First-principles data

r2SCAN meta-GGA gives hcp cobalt (moments aligned ↑↑↓↓) a computed band gap of 0.00 eV. As measured, Co (P63/mmc) has a band gap of 0 eV (a metal, no gap).